Calculated properties

ordered BaZr0.5Ti0.5O3 in Fm-3m
functional: HSE06 hybrid DFT
theoretical E_g^dir: 3.87 eV
theoretical band gap in the presence of spin-orbit coupling: 3.85 eV
experiment: BaZr0.5Ti0.5O3 (alloy, Pm-3m): band gap 3.3 eV (diffuse reflectance)

β-Ga2O3 in C2/m
functional: HSE06 hybrid DFT
theoretical E_g^dir: 4.15 eV
theoretical band gap in the presence of spin-orbit coupling: 4.13 eV
experiment: smallest direct gap 4.9 eV (β, ARPES), band gap 4.9 eV (monoclinic)

GeS2 in P21/c
functional: HSE06 hybrid DFT
theoretical E_g^dir: 3.65 eV
theoretical band gap in the presence of spin-orbit coupling: 3.36 eV
experiment: GeS2 (amorphous): optical gap 3.07 eV

Ga3SbTe3 in Cm
functional: HSE06 hybrid DFT
theoretical E_g^dir: 0.75 eV

ZnAlAsSe in R3m
functional: HSE06+D3
theoretical E_g^dir: 2.56 eV
theoretical band gap in the presence of spin-orbit coupling: 2.45 eV
calculated density: 4.62 g/cm^3
E_hull (compound itself excluded from the hull): 4 meV atom⁻¹

KBaGdMo3O12 in C2
functional: HSE06 hybrid DFT
theoretical E_g^dir: 5.12 eV

SmGaTe2 in P21/m
functional: HSE06+D3
remark: 4f levels left out
theoretical E_g^dir: 1.23 eV
theoretical band gap in the presence of spin-orbit coupling: 1.08 eV

hexagonal CaAl2O4
functional: HSE06 hybrid DFT
theoretical E_g^dir: 5.99 eV

YSeS in Immm
functional: HSE06 hybrid DFT
theoretical E_g^dir: 1.64 eV
theoretical band gap in the presence of spin-orbit coupling: 1.22 eV

Sr3La(CN2)2F5 in Cm
functional: HSE06 hybrid DFT
theoretical E_g^dir: 5.65 eV
theoretical band gap in the presence of spin-orbit coupling: 5.48 eV

InN in F-43m
functional: r2SCANh
theoretical E_g^dir: 0.41 eV
calculated density: 6.92 g/cm^3
E_hull (compound itself excluded from the hull): 15 meV atom⁻¹
experiment: band gap 0.61 eV (zincblende, direct), density 6.97 g/cm³ (cubic, X-ray)

calcite-type FeBO3 in R-3c
functional: HSE06 hybrid DFT
theoretical E_g^dir: 3.69 eV

AgCuCdSiTe4 in I-4
functional: HSE06 hybrid DFT
theoretical E_g^dir: 1.49 eV
theoretical band gap in the presence of spin-orbit coupling: 1.28 eV
calculated density: 5.70 g/cm^3
E_hull (compound itself excluded from the hull): -5 meV atom⁻¹

Cu2MgSiSe3S in Cm
functional: HSE06 hybrid DFT
theoretical E_g^dir: 2.22 eV

CaNiF6 in R-3
functional: HSE06 hybrid DFT
theoretical E_g^dir: 4.46 eV